{"formula": "calcium cadmium antimonide Ca₃Cd₃Sb₄", "sg": "P-42m, tetragonal", "case": "under 6 GPa", "xc": "DFT-PBE", "calculated lowest direct bandgap [eV]": 0.785}
{"formula": "InGa2P3", "sg": "P3m1", "xc": "GW (G₀W₀@PBE)", "calculated lowest direct bandgap [eV]": 1.747}
{"formula": "magnesium cadmium sulfide MgCd₂S₃", "sg": "P6₃mc, hexagonal", "case": "biaxial ε_∥ = -1%, (10-10) plane", "xc": "DFT-PBE", "calculated lowest direct bandgap [eV]": 1.597}
{"formula": "ordered Sn₀.₂₅Si₀.₅Ge₀.₂₅O₂", "sg": "C2, monoclinic", "xc": "DFT-PBE", "calculated lowest direct bandgap [eV]": 3.478}
{"formula": "ordered WSe₀.₅Te₁.₅", "case": "atomically thin sheet", "xc": "HSE06@PBE", "calculated lowest direct bandgap [eV]": 1.698}
{"formula": "cubic strontium titanate", "case": "(111) biaxial strain, ε_∥ = +2%, ε_⊥ = 0", "xc": "GW (G₀W₀@LDA)", "calculated lowest direct bandgap [eV]": 3.437, "lab value": "unstrained SrTiO3 (perovskite, Pm-3m): smallest direct gap = 3.75 eV (ellipsometry)"}
{"formula": "SnSSe", "case": "atomically thin sheet", "xc": "DFT-PBE", "calculated lowest direct bandgap [eV]": 1.074}
{"formula": "ordered In₀.₅Ga₀.₅S", "sg": "R3m, rhombohedral", "xc": "PBE+D3(BJ)", "calculated lowest direct bandgap [eV]": 0.932}
{"formula": "barium zirconium tin oxide Ba₃ZrSn₂O₉", "sg": "P-3m1, trigonal", "xc": "DFT (LDA)", "calculated lowest direct bandgap [eV]": 2.347}
{"formula": "lead aluminum zirconium oxide PbAl₂ZrO₆", "sg": "R32, rhombohedral", "xc": "DFT (LDA)", "calculated lowest direct bandgap [eV]": 2.750}
{"formula": "Cs2NaBr3", "sg": "P-3m1", "xc": "HSE06@PBE", "calculated lowest direct bandgap [eV]": 5.207}
{"formula": "α-lithium aluminate", "sg": "R-3m, rhombohedral", "case": "biaxial ε_∥ = -2.4%, (0001) plane", "xc": "HSE06@PBE", "calculated lowest direct bandgap [eV]": 8.902}
{"formula": "gold tungsten sulfide Au₂WS₄", "sg": "P-42m, tetragonal", "case": "+1.5% strain applied along the [110] axis", "xc": "PBE+D3(BJ)", "calculated lowest direct bandgap [eV]": 0.953}
{"formula": "A-type yttrium oxide", "xc": "GW (G₀W₀@PBEsol)", "calculated lowest direct bandgap [eV]": 6.152, "lab value": "Y2O3 (Ia-3): band gap = 5.6 eV (approximate)"}
{"formula": "kyanite (Al2SiO5)", "sg": "P-1", "xc": "HSE06@PBE", "calculated lowest direct bandgap [eV]": 7.853, "lab value": "band gap = 9.4 eV (kyanite, 300 K, normal-incidence specular reflectance)"}
{"formula": "wurtzite magnesium sulfide", "sg": "P6₃mc, hexagonal", "case": "initial space group Cmc21", "xc": "GW (G₀W₀@PBE)", "calculated lowest direct bandgap [eV]": 5.129}